Simulation summary

HISS run on AgBS₂ (No. 12) finished: cell volume per atom = 18.0 Å^3/atom
DFT (r2SCAN) run on PbSi3CGe3 (Amm2) finished: cell volume per atom = 19.3 Å^3/atom
DFT (LDA) run on AlGa₃BAs₅ (No. 44) finished: cell volume per atom = 20.2 Å^3/atom
DFT (r2SCAN) run on LaHg3Al (I4mm) finished: cell volume per atom = 24.1 Å^3/atom
DFT-PBEsol run on Al₄GaN₂P₃ (No. 119), (001) in-plane biaxial strain of +0.8% finished: cell volume per atom = 15.8 Å^3/atom
DFT (r2SCAN) run on zinc(II) oxide (No. 176) finished: cell volume per atom = 14.2 Å^3/atom; vs experiment: ZnO (P63mc): volume 11.80 Å³/atom (diffraction)
rVV10 run on Hf₂ZrS₂Se₄ (No. 156) finished: cell volume per atom = 24.8 Å^3/atom
PET-MAD-S 1.6 (machine-learned potential) run on Al₄GaPAs₄ (No. 44), external pressure of 6 GPa finished: cell volume per atom = 20.8 Å^3/atom
DFT (LDA) run on Ga₂Cu₂Se₂TeS (No. 5) finished: cell volume per atom = 21.3 Å^3/atom
GAM run on B3 beryllium sulphide, (111) in-plane biaxial strain of +2% finished: cell volume per atom = 15.3 Å^3/atom
PET-MAD-S 1.6 (machine-learned potential) run on Ga₂ZnMgSr (No. 119), (110) in-plane biaxial strain of -0.75% finished: cell volume per atom = 21.7 Å^3/atom
GAM run on AlGa₃InSb₅ (No. 160), (0001) in-plane biaxial strain of -2% finished: cell volume per atom = 31.7 Å^3/atom
optB88-vdW run on CoNb₃ (No. 225) finished: cell volume per atom = 16.0 Å^3/atom
DFT (LDA) run on AgCuBr₂ (No. 115) finished: cell volume per atom = 24.4 Å^3/atom
DFT (r2SCAN) run on SnHf₄PN₂ (No. 187) finished: cell volume per atom = 15.6 Å^3/atom
BLYP run on AlVO4 (F-43m) finished: cell volume per atom = 21.9 Å^3/atom
r²SCAN-L run on TiGaAl2 (I4/mmm) finished: cell volume per atom = 15.5 Å^3/atom
optB88-vdW run on rhombohedral graphite (carbon), external pressure of 1 GPa finished: cell volume per atom = 8.5 Å^3/atom; vs experiment: C (R-3m) at ambient pressure: volume 8.74 Å³/atom (diffraction)
DFT (r2SCAN) run on RbSiH₂ (No. 5), (100) in-plane biaxial strain of -1% finished: cell volume per atom = 23.9 Å^3/atom
hybrid DFT (HSE06) run on Fe₃Cd₂Si (No. 166) finished: cell volume per atom = 15.5 Å^3/atom
r²SCAN+rVV10 run on bromine (No. 87) finished: cell volume per atom = 34.5 Å^3/atom; vs experiment: Br (Cmce): volume 32.99 Å³/atom (170 K, diffraction)
TM run on CdHf₅ (No. 123), [100] axis strained uniaxially by +1% finished: cell volume per atom = 21.5 Å^3/atom
DFT (LDA) run on ZnHgCd₂S₃Se (No. 6) finished: cell volume per atom = 23.3 Å^3/atom
DFT (r2SCAN) run on Al₃CuNbTi (No. 160) finished: cell volume per atom = 15.0 Å^3/atom
hybrid DFT (HSE06) run on GaAu₂MgBa (No. 119) finished: cell volume per atom = 24.3 Å^3/atom
DFT-PBEsol run on NaCl2 (I4/mmm) finished: cell volume per atom = 26.3 Å^3/atom
BEEF-vdW run on NaRbBr₂ (No. 129) finished: cell volume per atom = 38.6 Å^3/atom
DFT-PBEsol run on PdMoTa₂ (No. 123) finished: cell volume per atom = 16.3 Å^3/atom
DFT-PBEsol run on Au₄Nb (No. 87) finished: cell volume per atom = 17.0 Å^3/atom
DFT (LDA) run on Ti6Zn2C (P-62m) finished: cell volume per atom = 13.9 Å^3/atom
DFT-PBEsol run on TiHfC₂ (No. 59) finished: cell volume per atom = 11.1 Å^3/atom
r²SCAN+SOC run on SnSi₄Ge₂C (No. 6), (001) in-plane biaxial strain of -1% finished: cell volume per atom = 19.2 Å^3/atom